Calculated properties

| formula | space group | case | experiment | theory | remark | result |
|---|---|---|---|---|---|---|
| A15 Ta3Ge | - | - | - | rSCAN | doubtful: it includes the strain energy of another functional's geometry | formation energy -0.18 eV/atom |
| RhSbS | P2_13 | - | - | HSE | - | V/N 18.2 Å3/atom |
| HfTiFe4Al2 | P4/mmm | 1/1 superlattice | - | GGA-PBEsol | - | magnetic moment 0.23 μ_B/atom |
| Co2Al2SiGe | P4/nmm | 2/2 superlattice | - | GGA-PBEsol | - | V/N 13.4 Å3/atom |
| ZnHfO3 | R3c | - | - | SevenNet-0+D3(BJ) (machine-learned potential) | - | isotropic shear modulus μ (Hill approximation) 72.14 GPa; E_VRH 191.7 GPa; single-crystal elastic constant C11 301.4 GPa; single-crystal elastic constant C12 155.9 GPa; single-crystal elastic constant C13 132.1 GPa; single-crystal elastic constant C33 249.4 GPa |
| hexagonal caesium cadmium bromide | - | - | CsCdBr3 (P63mc): volume 34.87 Å³/atom (293 K, diffraction) | r²SCAN | - | V/N 35.3 Å3/atom |
| Ag2AlGaO4 | P-3m1 | 3/3 superlattice | - | r²SCAN+D3(BJ) | - | m_h* (harmonic average over directions) 1.005 m0 |
| Ca4Pt4AlCd | Pmmm | 1/1 superlattice | - | r²SCAN-L | - | mean density of states in a window of roughly ±0.4 eV centred on E_F 0.397 states/eV per atom |
| Ni3Cu | Imm2 | - | - | r²SCAN-L | - | magnetic moment 0.40 μ_B/atom |
| SmBiO2Br2 | P4mm | 1/1 superlattice | - | r²SCAN+D3(BJ) | - | magnetic moment 0.83 μ_B/atom |
| chalcopyrite MgSnSb2 | - | - | - | GGA-PBEsol | - | formation energy -0.10 eV/atom |
| Na2SrSe2 | P-3m1 | - | - | r²SCAN | - | V/N 27.7 Å3/atom |
| TaMnFe | Imma | - | - | r²SCAN | - | mean density of states in a window of roughly ±0.4 eV centred on E_F 1.336 states/eV per atom |
| Cr2HfZrTa2C6 | Pmn2_1 | 2/2 superlattice | - | optPBE-vdW | not the ground state | theoretical E_g 0.00 eV |
| Co2CuAl2 | I4mm | - | - | mTASK | - | mean density of states in a window of roughly ±0.4 eV centred on E_F 0.438 states/eV per atom |
| La2Lu2Ge2O | I4/mmm | - | - | GGA-PBEsol | - | V/N 22.6 Å3/atom |
| Zr2FeZn | P4/mmm | - | - | PBEsol+DMFT | - | largest long-lived d-shell local moment in the paramagnetic state 0.712 μB; largest instantaneous d-shell magnetic moment 1.839 μB; quasiparticle mass renormalisation 1.783 |
| RuC2 | Pmmn | - | - | AM05 | doubtful: it includes the strain energy of another functional's geometry | formation energy 0.57 eV/atom |
| NbMoAs2 | C2 | 3/3 superlattice | - | GGA-PBEsol | - | formation energy -0.50 eV/atom |
| NbTaAl | P6_3/mmc | - | - | HSE | doubtful: it includes the strain energy of another functional's geometry | formation energy -0.26 eV/atom |
| ZrTa2NiSi4 | Pm | - | - | r²SCAN | - | mean density of states in a window of roughly ±0.4 eV centred on E_F 0.335 states/eV per atom |
| wolframite-type gallium niobate | - | - | GaNbO4 (C2): volume 12.59 Å³/atom (diffraction) | MACE-MPA-0 (machine-learned potential) | - | V/N 11.1 Å3/atom |
| AgScS2 | I-42d | - | - | r²SCAN | - | median optical transition energy 4.945 eV |
| LaBrClI | Pm | 3/3 superlattice | - | revTPSS | - | m_h* (harmonic average over directions) 1.248 m0 |
| TiVB2 | P2_1/m | 4/4 superlattice | - | SCAN+rVV10 | doubtful: it includes the strain energy of another functional's geometry | formation energy -0.87 eV/atom |
| ZrPdPtGe2 | I-4m2 | - | - | TPSS | - | reflectivity R(λ = 589 nm) 51.08 %; real part of the complex refractive index at 589 nm 3.008; imaginary refractive index (589 nm) 2.921; real part of the complex refractive index at 193 nm 1.908; imaginary refractive index (193 nm) 2.189 |
| ZrTiTe2 | P-6m2 | 4/4 superlattice | - | PET-MAD-S 1.6 (machine-learned potential) | - | formation energy -0.88 eV/atom |
| SrYO2Br | I4mm | - | - | HSE | - | theoretical E_g 3.83 eV |
| NaAgCdSe2 | P3m1 | - | - | PET-OMAD-S (machine-learned potential) | - | incompressibility 35 GPa |
| TaVCo2Ni2Si6 | Pm | 2 + 2 superlattice | - | r²SCAN | - | ρ 6.551 g cm⁻³; mean NN distance 2.322 angstrom; unit cell dimension a 7.752 angstrom; cell parameter along the b axis 3.820 angstrom; c-axis lattice parameter 10.88 angstrom; lattice parameter β (conventional cell) 91.20 ° |
| TiNi2Si2 | I4/mmm | - | - | GGA-PBEsol | - | V/N 12.6 Å3/atom |
| Zr2Sc2Co3Ga | P4mm | 2/2 superlattice | - | SOGGA11 | - | formation energy -0.42 eV/atom |